AM05 run on Fe4O5 (space group Cmcm) finished: cell volume per atom = 9.5 A^3/atom [measured: volume = 9.94 Å³/atom (diffraction)]
r2SCAN0 run on mullite-type Bi2Fe4O9 finished: computed smallest direct band-gap energy E_g,dir = 5.08 eV [measured: Bi2Fe4O9 (Pbam): smallest direct gap = 2.8 eV (film, optical)]
revPBE run on rock-salt silver monobromide finished: ion-clamped dielectric constant = 5.54 [measured: electronic permittivity = 4.6]
PBEsol run on cadmium silicon diphosphide (space group I-42d, tetragonal) finished: lattice parameter a = 5.639 Å, unit-cell edge length c = 10.517 Å [measured: a = 5.678 Å]
PBE0 run on cadmium thiogallate (CdGa2S4) finished: computed smallest direct band-gap energy E_g,dir = 3.95 eV [measured: smallest direct gap = 3.25 eV (thiogallate, 300 K, forbidden transition, optical)]
HSE06 run on Ca4GdO(BO3)3 (space group Cm) finished: spin magnetic moment of Gd = 6.85 μ_B
BLYP run on cementite (triiron carbide) finished: spin magnetic moment of Fe = 1.89 μ_B
r2SCAN run on lithium triniobate (space group P2_1/c, monoclinic) finished: cohesive energy per atom = 6.50 eV/atom